Computed values

Q: What does LDA give for cristobalite-like BPO4 (remark: without LO-TO splitting)?
A: The highest-frequency Γ mode without LO–TO splitting is 1113 1/cm.

Task: estimate the PET-OMAD-S (machine-learned potential) result for PtCuAl (Imm2) (remark: without LO-TO splitting).
Answer: highest-frequency Γ mode without LO–TO splitting 281 1/cm

Task: estimate the PET-OMAD-S (machine-learned potential) result for In2NP (P3m1, #156) (remark: without LO-TO splitting).
Answer: highest-frequency Γ mode without LO–TO splitting 480 1/cm

Experiment gives NaBr (Fm-3m) a highest zone-centre phonon of 135 cm⁻¹ (film, far-infrared transmission).
Q: What does LDA give for B1 NaBr (at a pressure of 1.5 GPa) (remark: without LO-TO splitting)?
A: The highest-frequency Γ mode without LO–TO splitting is 175 1/cm.

Experimentally, unstrained CeO2 (cubic fluorite, Fm-3m) has a highest zone-centre phonon of 464 cm⁻¹ (ceramic, 300 K, Raman scattering).
Q: What does PBEsol give for ceria (CeO2) (Fm-3m, #225) ((001)-plane biaxial strain: +1%) (remark: without LO-TO splitting)?
A: The highest-frequency Γ mode without LO–TO splitting is 441 1/cm.

Task: estimate the r2SCAN result for NaAu2 (Fd-3m) (remark: without LO-TO splitting).
Answer: highest-frequency Γ mode without LO–TO splitting 204 1/cm

Task: estimate the PBEsol result for intermetallic Mo3Ni (Pm-3m, #221) (remark: without LO-TO splitting).
Answer: highest-frequency Γ mode without LO–TO splitting 269 1/cm

Q: What does PBEsol give for luzonite Ga3AlAs4 (P-43m) (remark: without LO-TO splitting)?
A: The highest-frequency Γ mode without LO–TO splitting is 355 1/cm.

Task: estimate the PET-OMAD-S (machine-learned potential) result for Al3P2Sb (P3m1, #156) (remark: without LO-TO splitting).
Answer: highest-frequency Γ mode without LO–TO splitting 424 1/cm

Task: estimate the PBEsol result for AlBPSb (P3m1) (at 9 GPa) (remark: without LO-TO splitting).
Answer: highest-frequency Γ mode without LO–TO splitting 723 1/cm

Q: What does PBEsol give for intermetallic W2Nb (P-3m1, #164) (with the lattice vectors of W2Mo) (remark: without LO-TO splitting)?
A: The highest-frequency Γ mode without LO–TO splitting is 257 1/cm.

Task: estimate the PET-OMat-S (machine-learned potential) result for intermetallic LaZn (Pm-3m, #221) ((110)-plane biaxial strain: -1%) (remark: without LO-TO splitting).
Answer: highest-frequency Γ mode without LO–TO splitting 120 1/cm

Q: What does PET-OMAD-S (machine-learned potential) give for PbFCl-type BaFCl (remark: without LO-TO splitting)?
A: The highest-frequency Γ mode without LO–TO splitting is 276 1/cm.

Task: estimate the PBEsol result for B2 CuZn (+2% (111) biaxial strain, out-of-plane dimension fixed) (remark: without LO-TO splitting).
Answer: highest-frequency Γ mode without LO–TO splitting 206 1/cm

Q: What does LDA give for InAl2PAs2 (I-4m2) (remark: without LO-TO splitting)?
A: The highest-frequency Γ mode without LO–TO splitting is 406 1/cm.

Task: estimate the PBEsol result for InBN2 (P-4m2) (remark: without LO-TO splitting).
Answer: highest-frequency Γ mode without LO–TO splitting 881 1/cm

Task: estimate the PBEsol result for the gallium aluminum arsenide Ga2AlAs3 (I-4m2, #119) (remark: without LO-TO splitting).
Answer: highest-frequency Γ mode without LO–TO splitting 373 1/cm

Q: What does r2SCAN give for the platinum silicide Pt2Si (I4/mmm, #139) ([100], [001] shear strain component = +1.12%) (remark: without LO-TO splitting)?
A: The highest-frequency Γ mode without LO–TO splitting is 337 1/cm.

Q: What does PBEsol give for B2 ScAg (Pm-3m, #221) (remark: without LO-TO splitting)?
A: The highest-frequency Γ mode without LO–TO splitting is 168 1/cm.

Q: What does PBEsol give for hcp Re (P63/mmc) (at 2 GPa) (remark: without LO-TO splitting)?
A: The highest-frequency Γ mode without LO–TO splitting is 116 1/cm.

Task: estimate the WC result for rock-salt ZrN ((001)-plane biaxial strain: -1.5%) (remark: without LO-TO splitting).
Answer: highest-frequency Γ mode without LO–TO splitting 545 1/cm

Q: What does PBEsol give for NiAs-type NiBi (P63/mmc) (remark: without LO-TO splitting)?
A: The highest-frequency Γ mode without LO–TO splitting is 220 1/cm.

In experiments on unstrained GaP (zinc blende, F-43m), the highest zone-centre phonon is 367 cm⁻¹ (Raman spectroscopy).
Task: estimate the PBEsol result for 3C-GaP ((001)-plane biaxial strain: +0.8%) (remark: without LO-TO splitting).
Answer: highest-frequency Γ mode without LO–TO splitting 353 1/cm

Measurements on CaSe (Fm-3m) at ambient pressure find a highest zone-centre phonon of 168 cm⁻¹ (single crystal, infrared reflection).
Task: estimate the PBEsol result for rock-salt CaSe (Fm-3m) (at 1 GPa) (remark: without LO-TO splitting).
Answer: highest-frequency Γ mode without LO–TO splitting 190 1/cm